Calculated properties

We ran r²SCAN on Ce3CrN (space group Pm-3m) (on the lattice of Ce3AlN) and found that its magnetic moment is 1.31 μB/atom. When Ca2RhAl3 (space group R-3m) is calculated with r²SCAN, the DOS near EF (about ±0.2 eV) is 0.463 states/eV per atom, the Drude ħω_p (rms average over x, y and z) is 4.484 eV, the intraband plasma frequency ωp (E ∥ ab) is 4.458 eV, the bare c-axis plasma frequency ωp,c is 4.537 eV, the directionally averaged resistivity–mean free path product is 15.38 10⁻¹⁶ Ω m² and the in-plane ρλ product is 15.10 10⁻¹⁶ Ω m². When IrTa (space group Cmmm) (lattice parameters set to VIr values) is calculated with HSE, the DOS near EF (about ±0.2 eV) is 0.415 states/eV per atom and the Fermi velocity averaged over the Fermi surface is 4.550 10⁵ m/s. When Ba2LuPO6 (space group Fm-3m) (on the lattice of Ba2LuSbO6) is calculated with GGA-PBEsol (remark: without LO-TO splitting), the highest-frequency Γ mode without LO–TO splitting is 596 1/cm. We ran SevenNet-l3i5 (machine-learned potential) on zinc metagermanate (ZnGeO3) (space group Amm2) (uniaxial strain ∥ [010]: +3%) and found that its average volume per atom is 15.0 Å3/atom. We ran r²SCAN on IrWGe (space group F-43m) and found that its electron-phonon coupling constant λ is 0.750 and its electronic mean free path at T = 300 K is 2.886 nm. When Mg3Zn4S5Se2 (space group R3m) is calculated with GGA-PBEsol, the theoretical smallest valence-to-conduction band gap at the same k-point is 1.747 eV. When D03 Fe3Ge (uniaxial strain ∥ [111]: +1.2%) is calculated with r²SCAN (remark: without LO-TO splitting), the highest-frequency Γ mode without LO–TO splitting is 284 1/cm. When Sr2OPo (space group P4/nmm) (applied [001]–[110] shear of +3%) is calculated with r²SCAN (remark: without LO-TO splitting), the highest-frequency Γ mode without LO–TO splitting is 383 1/cm. We ran HSE on ZnCaSrAs2 (space group Cmc2_1) (biaxially strained by +0.8% in the (100) plane) and found that its distance from arsenic to the furthest atom in its first coordination sphere is 3.212 Å and its perpendicular strain ε⊥ along the (100) normal is -0.414 %. We ran SCAN+rVV10 on hexagonal SnFe3 (biaxially strained by -2.4% in the (0001) plane) and found that its DOS near EF (about ±0.2 eV) is 0.557 states/eV per atom, its spin polarisation near the Fermi level is -28.14 %, its maximum atom-resolved spin moment is 2.625 Bohr magnetons, its energy relative to the unstrained structure is 9.806 meV per atom and its mean in-plane stress (negative in compression) is -5.983 GPa. In experiments on unstrained SnFe3 (P63/mmc), the ordered moment is 2.2 μB (for Fe, saturation magnetisation). When ditantalum pentoxide (Ta2O5) (space group Cmmm) (biaxially strained by +3.6% in the (100) plane) is calculated with vdW-DF-cx, the average volume per atom is 14.5 Å3/atom. In the lab, unstrained Ta2O5 (Pmmm) shows a volume of 12.73 Å³/atom (diffraction). When InSc2YN (space group P4/mmm) (uniaxial strain ∥ [110]: +0.75%) is calculated with LDA, the average volume per atom is 18.2 Å3/atom. When ZnSrSi (space group I4_1md) is calculated with PET-MAD-S 1.6 (machine-learned potential), the elastic modulus C44 is 39.04 GPa, the Poisson's ratio (Voigt–Reuss–Hill average) is 0.213, the isotropic aggregate VP is 4.953 km s⁻¹, the isotropic aggregate VS is 2.991 km s⁻¹ and the Debye temperature from elastic constants is 343.7 K. We ran r²SCAN on HgSn2Pb2S5 (space group Cm) (biaxially strained by -0.75% in the (010) plane) (remark: without LO-TO splitting) and found that its highest-frequency Γ mode without LO–TO splitting is 333 1/cm. When NiCr2In3O6 (space group C2/m) is calculated with r²SCAN+rVV10 (remark: not the ground state), the magnetic moment is 0.59 μB/atom.